Calculated properties

Formula	Space group	System	expt.	Method	Remark	Result
rhombohedral Li₂GeMoO₆	R3̄, no. 148	-	-	optB88-vdW	doubtful	effective mass of electrons 1.27 m_e
cubic LiCd	Pm3̄m, no. 221	-	-	DFT (PBE)	-	D(E) averaged from about 0.2 eV below to about 0.2 eV above E_F 0.312 states/eV per atom; ⟨v_F⟩ 11.16 10⁵ m/s
orthorhombic CsCdClI₂	Pmmm, no. 47	biaxially strained by +1% in the (010) plane, cell otherwise fixed	-	DFT (PBE)	-	avg. NN distance r_NN 3.097 Å; shortest Cs–neighbor distance in the first coordination shell 4.054 Å; longest Cs bond length in the first coordination shell 4.532 Å
Ni2ZnGe	Fm-3m	at 6 GPa	-	DFT (PBE)	-	D(E) averaged from about 0.2 eV below to about 0.2 eV above E_F 0.481 states/eV per atom; ⟨v_F⟩ 6.316 10⁵ m/s
rhombohedral ordered LiTa₀.₅Nb₀.₅O₃	R3, no. 146	-	-	LAK	-	computed minimum direct energy gap 4.742 eV
tetragonal CuZnBiS₄	I4̄, no. 82	at 0.5 GPa	-	DFT (PBE)	-	computed band-gap energy 0.00 eV
In4GaBP6	Cm	on the lattice of In4GaBAs6	-	r2SCAN meta-GGA	-	computed minimum direct energy gap 0.396 eV
Fe4PtNi3	Cmmm	-	-	EAM (force field)	without LO-TO splitting	highest-frequency Γ mode without LO–TO splitting 290 cm^-1
hexagonal Pt₆Ge₂Si	P6̄, no. 174	-	-	PET-OMat-S (machine-learned potential)	-	stiffness matrix element C44 54.47 GPa
trigonal In₂AlP₃	P3m1, no. 156	-	-	r2SCAN meta-GGA	-	V/N 23.9 Å³/atom
Ag2ClBr	R-3m	-	-	DFT-LDA	-	bulk modulus 66 GPa
Sc4AlN5	C2/m	-	-	DFT (PBE)	-	lowest zone-center optical phonon frequency (negative if imaginary) 190.0 cm^-1; average ε_∞ 10.20; long-wavelength refractive index n_∞ averaged over polarisation directions 3.193
orthorhombic In₃P₂As	Imm2, no. 44	-	-	PET-OMat-S+D3(BJ) (machine-learned potential)	-	lowest zone-center optical phonon frequency (negative if imaginary) 54.45 cm^-1
matlockite-type BaFBr	P4/nmm, no. 129	-	refractive index = 1.738 (powder, at 589 nm, in the basal plane, grain immersion in white light)	DFT (PBEsol)	-	lowest zone-center optical phonon frequency (negative if imaginary) 73.41 cm^-1; average ε_∞ 3.345; long-wavelength refractive index n_∞ averaged over polarisation directions 1.829; birefringence (n_e − n_o) -0.022
VMnB4	Pmmm	-	-	DFT (PBE)	-	V/N 7.7 Å³/atom
Sn7C	Cm	-	-	DFT (PBE)	-	formation energy from the elements 0.45 eV atom⁻¹
tetragonal LiScO₂	I4₁/amd, no. 141	-	-	MACE-MPA-0+D3(BJ) (machine-learned potential)	-	V/N 10.1 Å³/atom
Fe2WMoO8	P2	-	-	DFT (PBE)	-	D(E) averaged from about 0.4 eV below to about 0.4 eV above E_F 0.478 states/eV per atom; spin polarization near E_F -99.51 %; largest local magnetic moment (spin contribution) 3.620 μB
AlS	-	2D sheet	-	r2SCAN meta-GGA	-	E_vac − E_CBM 3.37 eV
cubic TiWCo₄	F4̄3m, no. 216	-	-	MACE-MPA-0 (machine-learned potential)	-	bulk modulus 209 GPa
hexagonal ordered ZnS₀.₅Se₀.₅	P6₃mc, no. 186	-	-	HSE06 hybrid DFT	-	computed minimum direct energy gap 2.730 eV
hexagonal BAs	P6₃/mmc, no. 194	biaxially strained by -3% in the (0001) plane	-	rev-vdW-DF2	-	relative change in the (0001) interplanar spacing -0.086 %
Gd2Rh5C4	Fmmm	-	-	PBE+U	-	V/N 13.4 Å³/atom
tetragonal YLuGa₂O₆	I4̄2m, no. 121	-	-	MACE-MPA-0+D3(BJ) (machine-learned potential)	-	formation energy from the elements -2.84 eV atom⁻¹
SnSi2O6	C2	-1% uniaxial strain along [100]	-	DFT-LDA	-	computed band-gap energy 3.06 eV
LuCu2Si2	I4/mmm	on the lattice of CaCu2Si2	-	DFT (PBEsol)	-	c-axis resistivity–mean free path product 12.97 10⁻¹⁶ Ω m²
orthorhombic Pb₂Sn₂N₃F₃	Pmmm, no. 47	-	-	HSE06 hybrid DFT	-	computed minimum direct energy gap 0.723 eV
Cd3SbAs	Cmme	at 1.5 GPa	-	DFT (PBEsol)	-	D(E) averaged from about 0.2 eV below to about 0.2 eV above E_F 0.280 states/eV per atom
BaAlGa	P-6m2	-	-	r2SCAN meta-GGA	-	V/N 30.0 Å³/atom
cubic CoAs₂	Pa3̄, no. 205	-	CoAs2 (P21/c): volume = 15.42 Å³/atom (diffraction)	DFT (PBE)	-	V/N 16.0 Å³/atom
CuAl5	R-3c	-	-	EAM (force field)	without LO-TO splitting	highest-frequency Γ mode without LO–TO splitting 304 cm^-1
hexagonal TaMo₃Se₈	P6̄m2, no. 187	biaxially strained by +1.6% in the (0001) plane, cell otherwise fixed	-	PBE+D3(BJ)	doubtful	D(E) averaged from about 0.4 eV below to about 0.4 eV above E_F 0.196 states/eV per atom